Simulation summary

defect chalcopyrite cadmium indium telluride, after r2SCAN+rVV10 structural relaxation by G0W0 from r2SCAN, plus r2SCAN's shift by spin-orbit coupling → computed electronic band gap 1.6 eV [measured: band gap = 1.27 eV (optical absorption)]
ScF3 (scandium fluoride) (space group Pm-3m, no. 221) by SCAN → cell length a 4.018 Å [measured: a = 4.011 Å (ReO3 type, 298 K)]
jadarite LiNaHSiB3O8 by GGA-PBE → elastic stiffness constant C33 120 GPa, elastic stiffness constant C44 30.0 GPa, elastic stiffness constant C66 27.0 GPa
Ni2TiAl (space group Fm-3m) by revPBE → Ni spin moment 0.00 μ_B
NaNO2 (space group Imm2) by vdW-DF2 → elastic stiffness constant C33 67.2 GPa, elastic stiffness constant C44 13.0 GPa, elastic stiffness constant C66 10.2 GPa
1T-ZrS2 (space group P-3m1), on the r2SCAN+rVV10 structure by HSE06 (remark: on the structure from r²SCAN+rVV10, of the electrons alone, at long wavelengths) → real part of the refractive index 2.71, birefringence magnitude 0.751 [measured: refractive index = 1.74 (along c)]
rock-salt sodium chloride (space group Fm-3m, no. 225) by r²SCAN → atomic volume 22 A^3/atom [measured: volume = 22.19 Å³/atom (diffraction)]
wolframite-type zinc tungstate by r2SCAN+rVV10 → bulk elastic modulus 169 GPa [measured: bulk modulus = 153 GPa (ultrasonic velocities)]
tarapacaite (potassium chromate) by r²SCAN (remark: without LO-TO splitting) → highest phonon wavenumber at q = 0 (without LO–TO splitting) 976 cm-1
orthorhombic silicon disulfide by r2SCANh → cell length a 5.810 Å, cell length b 9.907 Å, lattice parameter c 5.539 Å [measured: a = 5.564 Å (structure determination, on the paper's own axes)]
Cd2SiO4 (cadmium orthosilicate) (space group Fddd, no. 70) by rev-vdW-DF2 → isotropic shear modulus 41.1 GPa, Young's modulus (isotropic average) 111 GPa, ν_iso 0.346, elastic stiffness constant C11 181 GPa, elastic stiffness constant C12 64.6 GPa, elastic stiffness constant C13 128 GPa
hcp Hf (space group P63/mmc) by OFR2 → atomic volume 22 A^3/atom [measured: volume = 22.38 Å³/atom (diffraction)]
CaZn2 (space group Imma) by B3LYP → elastic stiffness constant C33 70.3 GPa, elastic stiffness constant C44 18.9 GPa, elastic stiffness constant C66 13.3 GPa
berthierite (FeSb2S4) by revPBE (remark: it relaxed far from the starting structure) → computed electronic band gap 0.2 eV
In2Li2GeS6 (space group Cc, no. 9) by PBE0 → formation energy per atom -0.9 eV atom⁻¹
In3Ce (space group Pm-3m, no. 221) by HSE06 (remark: in its own antiferromagnetic order) → magnetization M 0.0 μB/atom
Mn3Sm2Sb4S12 (space group C2/m, no. 12), r2SCAN-optimized structure by HSE06 (remark: 4f levels left out) → computed minimum vertical gap between the valence and conduction bands 2.03 eV [measured: optical gap = 1.5 eV]
cesium silver bismuth chloride double perovskite by LDA → bulk elastic modulus 38 GPa
zero-dimensional perovskite Cs4PbBr6 (space group R-3c) by HSE06+D3 (remark: the highest polar mode's) → zone-center transverse-optic mode frequency ωTO 109 cm-1
Ca12Al14O33 (C12A7) (space group I-4, no. 82) by r2SCAN+rVV10 (remark: without LO-TO splitting) → highest phonon wavenumber at q = 0 (without LO–TO splitting) 939 cm-1
cubic Laves phase Co2Hf by LDA → atomic volume 13 A^3/atom [measured: volume = 13.68 Å³/atom (diffraction)]
C14 Fe2Ta by r²SCAN → atomic volume 13 A^3/atom
C15 Rh2La (space group Fd-3m, no. 227) by vdW-DF3-opt2 → atomic volume 19 A^3/atom [measured: volume = 18.49 Å³/atom (diffraction)]
tetragonal AuCsCl3 perovskite (space group I4/mmm, no. 139) by optB88-vdW → computed minimum vertical gap between the valence and conduction bands 0.49 eV